Calculated properties

| Crystal | Symmetry | Case | Functional | Remark | Result | observed |
|---|---|---|---|---|---|---|
| gallium sesquitelluride (Ga$_{2}$Te$_{3}$) | I4$_{1}$md, no. 109 | arsenic dopant on a tellurium site (AsTe) (2-fold site), 1 of 18 replaced | SOGGA | doubtful | calculated widest gap in the density of states around E$_{F}$ 0.561 eV | undoped Ga2Te3 (F-43m): band gap = 1.3 eV |
| H$_{2}$CuSeO$_{5}$ | P$\bar{1}$, no. 2 | neutral hydrogen vacancy defect (VH) (site 2 of 2), 36 atoms/cell | DFT-r2SCAN | - | calculated widest gap in the density of states around E$_{F}$ 1.431 eV; calculated HOMO-LUMO gap 0.408 eV | - |
| MoInF$_{6}$ | R$\bar{3}$, no. 148 | niobium dopant on a molybdenum site (NbMo), 1 of 4 replaced | DFT-HSE06 | - | calculated widest gap in the density of states around E$_{F}$ 1.983 eV; calculated HOMO-LUMO gap 1.983 eV; maximum local spin moment 2.020 μB | - |
| CsSc3Cu2Te6 | C2/m | - | HSE12s | - | calculated widest gap in the density of states around E$_{F}$ 0.954 eV; calculated HOMO-LUMO gap 0.954 eV | - |
| HfZrSSe$_{3}$ | P3m1, no. 156 | neutral interstitial oxygen atom (O$_{i}$), 48 atoms/cell | HSE06+D3(BJ) | - | calculated widest gap in the density of states around E$_{F}$ 0.465 eV; calculated HOMO-LUMO gap 0.465 eV | - |
| CsKS | P4/nmm, no. 129 | neutral cesium vacancy defect (VCs), 24 atoms/cell | PBEsol+D3(BJ) | doubtful: the moment doesn't fit the electron count, so bands are partly filled on this k-mesh | calculated widest gap in the density of states around E$_{F}$ 2.366 eV; calculated HOMO-LUMO gap 0.000 eV | - |
| Mg$_{4}$CdZn$_{3}$O$_{8}$ | P3m1, no. 156 | aluminum dopant on a zinc site (AlZn) (site 2 of 3), 1 of 12 replaced | r2SCAN+rVV10 | - | calculated widest gap in the density of states around E$_{F}$ 0.903 eV; calculated HOMO-LUMO gap 0.000 eV | - |
| Cd$_{2}$Hg$_{8}$S$_{5}$Se$_{5}$ | P1, no. 1 | - | DFT-HSE06 | - | calculated widest gap in the density of states around E$_{F}$ 0.369 eV; calculated HOMO-LUMO gap 0.369 eV | - |
| Cs$_{2}$AuSb | Cmcm, no. 63 | arsenic dopant on an antimony site (AsSb), 1 of 8 replaced | DFT-HSE06 | - | calculated widest gap in the density of states around E$_{F}$ 1.673 eV; calculated HOMO-LUMO gap 1.673 eV | - |
| Cd$_{5}$Zn$_{3}$S$_{3}$Se$_{5}$ | P3m1, no. 156 | phosphorus dopant on a sulfur site (PS) (site 1 of 3), 1 of 9 replaced | DFT-HSE06 | - | calculated widest gap in the density of states around E$_{F}$ 1.558 eV; calculated HOMO-LUMO gap 0.000 eV | - |
| lanthanum pyrosilicate (La$_{2}$Si$_{2}$O$_{7}$) | P1, no. 1 | - | DFT-r2SCAN | - | calculated widest gap in the density of states around E$_{F}$ 4.995 eV; calculated HOMO-LUMO gap 4.995 eV | - |
| gamma-tellurium(IV) oxide | - | yttrium dopant on a tellurium site (YTe), 1 of 8 replaced | optB88-vdW | - | calculated widest gap in the density of states around E$_{F}$ 3.038 eV; calculated HOMO-LUMO gap 0.000 eV | undoped TeO2 (amorphous): optical gap = 3.79 eV (UV optical absorption) |
| Ga$_{4}$Al$_{4}$NP$_{7}$ | Cm, no. 8 | neutral interstitial oxygen atom (O$_{i}$), 32 atoms/cell | DFT-HSE06 | doubtful: the cells may differ in a second way, such as a distortion that only some of them made, so their differences needn't come from the stated change | calculated widest gap in the density of states around E$_{F}$ 1.767 eV; calculated HOMO-LUMO gap 1.767 eV | - |
| Mg$_{7}$NiO$_{8}$ | P4/mmm, no. 123 | copper dopant on a magnesium site (CuMg) (site 3 of 4), 1 of 28 replaced | DFT-HSE06 | doubtful | calculated widest gap in the density of states around E$_{F}$ 2.551 eV; calculated HOMO-LUMO gap 2.551 eV; M$_{tot}$ per cell 7 μB; maximum local spin moment 1.730 μB | - |
| Li2MgI4 | Cmmm | neutral I-on-Mg antisite, 42-atom cell | DFT-HSE06 | - | calculated widest gap in the density of states around E$_{F}$ 2.532 eV; calculated HOMO-LUMO gap 1.279 eV; M$_{tot}$ per cell 3 μB; maximum local spin moment 1.084 μB | - |
| stannite Cu$_{2}$HgSiTe$_{4}$ | - | - | LC-ωPBE | - | calculated widest gap in the density of states around E$_{F}$ 5.605 eV; calculated HOMO-LUMO gap 5.605 eV | - |
| CoSeBr | P$\bar{1}$, no. 2 | sulfur dopant on a selenium site (SSe), 1 of 12 replaced | r2SCANh | - | calculated widest gap in the density of states around E$_{F}$ 1.755 eV; calculated HOMO-LUMO gap 1.755 eV | - |
| Cd$_{5}$Zn$_{5}$S$_{8}$Se$_{2}$ | Cm, no. 8 | - | DSH | - | calculated widest gap in the density of states around E$_{F}$ 2.559 eV; calculated HOMO-LUMO gap 2.559 eV | - |
| fergusonite yttrium orthoniobate | C2/c, no. 15 | indium dopant on a niobium site (InNb), 1 of 4 replaced | optPBE-vdW | - | calculated widest gap in the density of states around E$_{F}$ 3.342 eV; calculated HOMO-LUMO gap 0.101 eV | YNbO4 (C2/c): optical gap = 4.4 eV (at an unstated temperature, from Tauc plots of transmittance, on a single crystal) |
| InGa$_{6}$P$_{2}$As$_{5}$ | Imm2, no. 44 | aluminum dopant on a gallium site (AlGa) (site 5 of 6), 1 of 12 replaced | DFT-HSE06 | - | calculated widest gap in the density of states around E$_{F}$ 1.430 eV; calculated HOMO-LUMO gap 1.430 eV | - |
| In$_{5}$Ga$_{2}$P$_{7}$ | R3m, no. 160 | aluminum dopant on a gallium site (AlGa) (site 2 of 2), 1 of 6 replaced | DFT-r2SCAN | - | calculated widest gap in the density of states around E$_{F}$ 1.035 eV; calculated HOMO-LUMO gap 1.035 eV | - |
| Cu$_{8}$Zn$_{4}$Si$_{4}$TeSe$_{15}$ | P1, no. 1 | - | r2SCANh | - | calculated widest gap in the density of states around E$_{F}$ 1.592 eV; calculated HOMO-LUMO gap 1.592 eV | - |
| Mg$_{2}$Cd$_{5}$STe$_{6}$ | Cm, no. 8 | - | DFT-PBEsol | - | calculated widest gap in the density of states around E$_{F}$ 0.870 eV; calculated HOMO-LUMO gap 0.870 eV | - |
| La$_{2}$Cl$_{5}$At | Pm, no. 6 | - | DD-r2SCANH | - | calculated widest gap in the density of states around E$_{F}$ 5.154 eV; calculated HOMO-LUMO gap 5.154 eV | - |
| Li2BaMnV2O8 | P-3 | neutral Li vacancy, 42-atom cell | B3LYP | - | calculated widest gap in the density of states around E$_{F}$ 2.345 eV; calculated HOMO-LUMO gap 0.598 eV; M$_{tot}$ per cell 14 μB; maximum local spin moment 4.030 μB | - |
| Cd$_{5}$ZnS$_{2}$Se$_{4}$ | Cm, no. 8 | - | DFT-HSE06 | - | calculated widest gap in the density of states around E$_{F}$ 1.760 eV; calculated HOMO-LUMO gap 1.760 eV | - |
| GeCu$_{2}$O$_{4}$ | Fddd, no. 70 | tungsten dopant on a germanium site (WGe), 1 of 4 replaced | PBEsol+U | - | calculated widest gap in the density of states around E$_{F}$ 1.159 eV; calculated HOMO-LUMO gap 0.000 eV | - |
| Li$_{4}$MoO$_{5}$ | P$\bar{1}$, no. 2 | hydrogen dopant on an oxygen site (HO) (site 2 of 5), 1 of 20 replaced | DD-PBE0 | doubtful | calculated widest gap in the density of states around E$_{F}$ 2.811 eV | - |
| CdZnTe2 | R3m | Al substituting for Cd, 1 in 7 | r2SCAN+D4 | - | calculated widest gap in the density of states around E$_{F}$ 1.351 eV; calculated HOMO-LUMO gap 0.000 eV | - |
| Pb7Se3Te4 | Cm | neutral Te-on-Pb antisite (site 7 of 7), 42-atom cell | DFT-HSE06 | - | calculated widest gap in the density of states around E$_{F}$ 0.354 eV; calculated HOMO-LUMO gap 0.354 eV; M$_{tot}$ per cell 2 μB; maximum local spin moment 0.729 μB | - |
| Rb$_{2}$PdF$_{2}$Cl$_{2}$ | Cmmm, no. 65 | sulfur dopant on a chlorine site (SCl), 1 of 8 replaced | RS-DDH | - | calculated widest gap in the density of states around E$_{F}$ 3.792 eV; calculated HOMO-LUMO gap 3.792 eV; M$_{tot}$ per cell 1 μB; maximum local spin moment 0.525 μB | - |
| KNaIn$_{2}$I$_{4}$ | P2/m, no. 10 | - | mBJ | - | calculated widest gap in the density of states around E$_{F}$ 3.073 eV; calculated HOMO-LUMO gap 3.073 eV | - |